| Compound | Symmetry | System | measured | Method | Average volume per atom [Å³ per atom] |
|---|---|---|---|---|---|
| titanium nitride bromide (TiNBr) | No. 166 | [11$\bar{2}$0] axis strained uniaxially by -2% | unstrained TiNBr (Pmmn): volume = 18.26 Å³/atom (diffraction) | HSE06+D3(BJ) | 15 |
| IrSr$_2$ | No. 225 | - | - | MACE-MPA-0 (machine-learned potential) | 33 |